Pt2MnAl [Fm-3m] by r2SCAN → average volume per atom 14.7 Å^3/atom
HSTa [P-3m1] by r2SCAN → total magnetic moment per atom 0.00 μ_B/atom
BCY [C2/m] by r²SCAN+rVV10 → E_form -0.59 eV/atom
AgTaO3 (silver tantalate) [Pmmm] by r2SCAN → average volume per atom 16.0 Å^3/atom [measured: AgTaO3 (R3c): volume = 12.10 Å³/atom (diffraction)]
BNaO6Si2 [P4_3] by r2SCAN → ρ_calc 2.69 g cm⁻³, E_coh 6.16 eV/atom
Hg2WO4 (mercurous tungstate) [C2/c] by r²SCAN+rVV10 → theoretical bandgap energy 2.01 eV
K3V(O2)4 (potassium tetraperoxovanadate) [I-42m] by r2SCAN (remark: without LO-TO splitting) → highest optical phonon frequency at Γ 965 cm⁻¹ [measured: highest zone-centre phonon = 888 cm⁻¹ (powder, room-temperature Raman)]
Bi2O2S [Pnnm] by r²SCAN+rVV10 → electron density-of-states effective mass 0.23 m₀, minimum directional electron effective mass 0.18 m₀, electron effective mass in the heaviest direction 0.37 m₀, energy of the next band above the CBM at the same k-point, relative to the CBM 0.75 eV, DOS effective mass m_d* for holes 3.20 m₀, minimum eigenvalue of the hole effective-mass tensor 0.53 m₀
Na5Li4Ta3S12 [I-42m] by HSE06 → total magnetic moment per atom 0.00 μ_B/atom
Co2ScSi2 [I4/mmm] by r2SCAN → ρ_ph(300 K) along the best-conducting direction (r2SCAN) 9.05 μΩ cm, maximum-to-minimum directional resistivity ratio from the r²SCAN functional 2.09, phonon-limited resistivity at 77 K from the Ziman formula (r2SCAN) 1.39 μΩ cm, phonon-limited TCR at 300 K 0.40 % per K, r2SCAN Drude scattering time τ at 300 K 20.5 fs, plasma energy ħω_p (r2SCAN) 4.15 eV
TiPd2Pt [I4/mmm] by r2SCAN → ρ_calc 12.72 g cm⁻³, E_coh 5.38 eV/atom, electronic density of states at the Fermi level N(E_F) 0.294 per eV per atom
Mo2PV [I-42m] by r²SCAN, from the Fermi surface → mean plasma energy ħω_p 2.21 eV
Lu2(CN2)3 (lutetium carbodiimide) [C2/m] by r2SCAN → ε_∞ 3.60, lowest optical phonon frequency at Γ 94 cm⁻¹, highest zone-centre vibrational frequency including the LO shift 2268 cm⁻¹
ZrO2 [Pca21] by r2SCAN → average volume per atom 11.4 Å^3/atom [measured: volume = 11.28 Å³/atom (diffraction)]
CaS2Sb2Se2 [R-3m], start: r²SCAN by GW (G₀W₀@r²SCAN) → theoretical bandgap energy 1.16 eV
ZrTe2 (zirconium ditelluride) [P6_3mc] by r²SCAN+D4 → ρ_calc 5.96 g cm⁻³, formation energy ΔE_cp relative to the most competing phases 7 meV atom⁻¹, electronic density of states at the Fermi level N(E_F) 0.19 per eV per atom [measured: ZrTe2 (P-3m1): density = 6.38 g/cm³]